DFT results

rosiaite (lead metaantimonate); r2SCAN; calculated smallest direct gap: 2.924 eV
C7H5Br2NO2 (space group P-1), at 1.5 GPa; HSE06+D3; calculated smallest direct gap: 3.801 eV
Cd3Be2Se4Te (space group R3m, No. 160); HISS; calculated smallest direct gap: 1.252 eV
ZrTiO4 (space group Pmmm), -2.4% uniaxial strain along [010]; rSCAN; calculated smallest direct gap: 2.214 eV; vs observed: unstrained ZrTiO4 (alloy, Pbcn): band gap 3.65 eV (diffuse reflectance at room temperature)
zinc telluride (ZnTe) (space group P6_422, No. 181), biaxially strained by -1% in the (10-10) plane; SG4; calculated smallest direct gap: 0.501 eV; vs observed: unstrained ZnTe (F-43m): band gap 2.26 eV
SnInBiTe4, sheet; HSEsol; calculated smallest direct gap: 1.020 eV
TiSn2S6 (space group P-31m, No. 162); HSEsol; calculated smallest direct gap: 1.094 eV
LuZnSbO (space group P4/nmm, No. 129); MN15; calculated smallest direct gap: 2.388 eV
HfZr3O8 (space group P-4m2, No. 115); PBE0@PBE; calculated smallest direct gap: 6.900 eV
MgZn7S8 (space group I-42m); PBE0-1/3; calculated smallest direct gap: 4.766 eV
Cs2CuAuCl2Br4 (space group I4/mmm, No. 139), uniaxial strain ∥ [100]: -1%; HSE06; calculated smallest direct gap: 1.318 eV; energy relative to the unstrained cell: 0.131 meV/atom; uniaxial stress, positive in tension: -0.087 GPa
α-carbon monoxide, at a pressure of 2 GPa; HSE06+D3; calculated smallest direct gap: 7.519 eV